DFT results

According to SevenNet-l3i5 (machine-learned potential), SrTiO3 (space group Imma) has a volume per atom of 12 Å3/atom. In experiments on SrTiO3 (Pm-3m), the volume is 11.91 Å³/atom (diffraction). According to PW91, SrAl2B2S7 (space group R32) has a theoretical lowest direct band-gap energy E$_{dir}$ of 2.466 eV. At the PBE level, Zr2CrSi6 (space group C222) (-3.6% biaxial strain in the (100) plane, other dimensions held) shows a near-Fermi-level density of states (DOS, window half-width ≈ 0.2 eV) of 0.295 states/eV per atom, a total energy per atom referenced to zero strain of 50.33 meV atom⁻¹ and a mean in-plane stress (negative in compression) of -16.17 GPa. According to PBE0@PBE, WMoS$_3$Te (space group No. 156) has a theoretical E$_g$ of 1.6 eV.